Calculated properties

Calculations on CdMnO₂ in R-3m, no. 166 (+1.5% biaxial strain in the (0001) plane) with PBE (remark: not the ground state) yield a perpendicular strain ε⊥ along the (0001) normal of -1.499 %.
When unstrained NiSi2 (Fm-3m) is measured, the volume is 13.17 Å³/atom (diffraction). Calculations on NiSi2 in Fm-3m (+1.5% biaxial strain in the (001) plane) with LDA yield a V/N of 12.8 A^3/atom.
Calculations on VSiC₂ in P-4m2, no. 115 with PET-OMat-S (machine-learned potential) yield an E_form of 0.13 eV/atom.
Calculations on cubic aluminum monophosphide with MS2 yield a CBM effective mass of 0.33 m₀.
With PBE, we obtain for VTaO₄ in Cmmm, no. 65 (+1.2% uniaxial strain along [001]) a net magnetic moment μ of 0.33 Bohr magnetons per atom.
Calculations on CoAg₂Cu in P-6m2, no. 187 with PET-OMat-S (machine-learned potential) yield a frequency of the lowest Γ-point optical mode (negative values denote imaginary frequencies) of 54.78 1/cm.
With r2SCAN, we obtain for Ba2CuSe3 in P-6 (at 4.5 GPa) a lattice constant a of 7.357 Å, a cell length c of 4.406 Å, a volumetric mass density of 4.624 g/cc, a mean nearest-neighbor separation of 2.522 Å, a shortest Ba–X distance (X in the first shell) of 3.001 Å and a longest Ba bond length in the first coordination shell of 3.118 Å.
Calculations on 15R-zinc monosulfide in R3m, no. 160 (-1% uniaxial strain along [1-100]) with PBE yield a strain energy Es of 0.645 meV/atom and a uniaxial stress σ (positive in tension) of -0.889 GPa.
With SevenNet-0 (machine-learned potential), we obtain for HfGe₂SiO₈ in Pmmm, no. 47 (+1.5% uniaxial strain along [001], other dimensions held) a strain energy Es of 3.225 meV/atom and a uniaxial stress σ (positive in tension) of 6.666 GPa.
Calculations on La₂FeTiO₆ in P4/mmm, no. 123 (at 1.5 GPa) with PBE yield a lattice constant a of 5.576 Å, a cell length c of 3.901 Å, a volumetric mass density of 6.538 g/cc, a mean nearest-neighbor separation of 2.106 Å, a shortest Fe–X distance (X in the first shell) of 1.950 Å and a longest Fe bond length in the first coordination shell of 2.010 Å.
Calculations on In₆P₅As in C222, no. 21 with r2SCAN yield a calculated bandgap of 0.86 eV.
In experiments on unstrained VCoSi (Pnma), the volume is 12.23 Å³/atom (293 K, diffraction). With LDA, we obtain for VCoSi in F-43m (+1% biaxial strain in the (001) plane) a V/N of 12.7 A^3/atom.